compound & space group & case & method & remark & result & experiment \\
\hline
Mg2CuSn & P4/mmm & - & PET-MAD-S 1.6 (machine-learned potential) & - & polycrystalline shear modulus in the Voigt-Reuss-Hill approximation 21.52 GPa; VRH-averaged elastic modulus E 57.30 GPa; C11 87.30 GPa; C12 43.85 GPa; C13 46.39 GPa; C33 66.17 GPa & - \\
Sr2Cu & Fm-3m & - & rev-vdW-DF2 & - & ΔHf 0.04 eV atom⁻¹ & - \\
PbSnS2 & R-3m & - & r2SCAN meta-GGA & - & volume per atom 25.6 Å3/atom & - \\
HfNiCuIn & F-43m & -2% biaxial strain in the (001) plane & HISS+SOC & - & DOS within ~0.2 eV of EF 0.272 states/eV per atom; average vF 6.045 10⁵ m/s; strain energy 7.456 meV per atom; average in-plane stress (tensile positive) -3.775 GPa & - \\
Na2CdSnSe4 & I-4 & on the lattice of Na2CdSnS4 & HSE06 hybrid DFT & - & theoretical minimum vertical band gap 2.558 eV & - \\
SrCO3 & Imm2 & - & DFT-LDA & without LO-TO splitting & top zone-centre optical mode 1481 1/cm & SrCO3 (Pnma): highest zone-centre phonon 1546 cm⁻¹ (298 K, Raman spectroscopy) \\
NbIr3 & P63/mmc & - & SCAN & - & volume per atom 14.3 Å3/atom & NbIr3 (Pm-3m): volume 14.75 Å³/atom (diffraction) \\
Sr3SbBr3 & Pm-3m & - & DFT (PBEsol) & - & static dielectric constant 11.0 & - \\
Ba3Ti2S7 & I4/mmm & at 0.5 GPa & optB88-vdW & - & theoretical band-gap energy 0.00 eV & - \\
NiAlSb & F-43m & - & DFT (PBEsol) & without LO-TO splitting & top zone-centre optical mode 244 1/cm & - \\
high-temperature BaSiO3 & - & - & rigid-ion Morse (force field) & - & volume per atom 16.5 Å3/atom & - \\
Lu2NSeF & C2/m & - & r2SCAN meta-GGA & - & volume per atom 17.4 Å3/atom & - \\
ordered LaAgSb0.5P0.5 & P-6m2 & - & r2SCAN meta-GGA & - & DOS within ~0.2 eV of EF 0.883 states/eV per atom; directionally averaged bare plasma frequency 3.118 eV; free-carrier plasma energy in the ab plane 3.407 eV; bare c-axis plasma frequency ωp,c 2.438 eV; directionally averaged resistivity–mean free path product 16.36 10⁻¹⁶ Ω m²; basal-plane ρλ 14.56 10⁻¹⁶ Ω m² & - \\
Ni7Cu & Fm-3m & - & HSE06 hybrid DFT & - & magnetic moment per atom 0.67 Bohr magnetons per atom & - \\
Sb2GaN2As & P3m1 & - & DFT (PBEsol) & - & theoretical band-gap energy 0.25 eV & - \\
TlO3Cl & R3m & - & HSE06 hybrid DFT & - & theoretical band-gap energy 5.67 eV & - \\
Pd2Tl3 & P-3m1 & - & HSE06 hybrid DFT & - & DOS within ~0.2 eV of EF 0.243 states/eV per atom; polycrystalline shear modulus in the Voigt-Reuss-Hill approximation 22.35 GPa; VRH-averaged elastic modulus E 60.57 GPa; C11 91.60 GPa; C12 52.42 GPa; C13 52.90 GPa & - \\
ordered InP0.875As0.125 & P3m1 & - & HSE06 hybrid DFT & - & theoretical band-gap energy 1.16 eV & - \\
ZrSn2S5Se & P3m1 & +1.6% biaxial strain in the (0001) plane & HSE06+D3(BJ) & - & volume per atom 22.5 Å3/atom & - \\
MgAuF4 & P21/c & - & DFT-LDA & - & volume per atom 11.7 Å3/atom & - \\
AgCuSn & P-6m2 & - & r2SCAN meta-GGA & - & ΔHf 0.21 eV atom⁻¹ & - \\
ordered NaMgSb0.5As0.5 & P4mm & 1 + 1 superlattice & DFT-LDA & - & orientationally averaged effective hole mass (harmonic average) 0.434 mₑ & - \\
CaSnS2 & P4/mmm & +3% biaxial strain in the (001) plane & DFT (PBEsol) & - & strain energy 17.96 meV per atom; average in-plane stress (tensile positive) 3.919 GPa & - \\
ScGe2SbSe2S3 & Cm & - & DFT (PBEsol) & doubtful & average high-frequency dielectric constant 21.66; zero-frequency electronic refractive index (directional average) 4.654 & - \\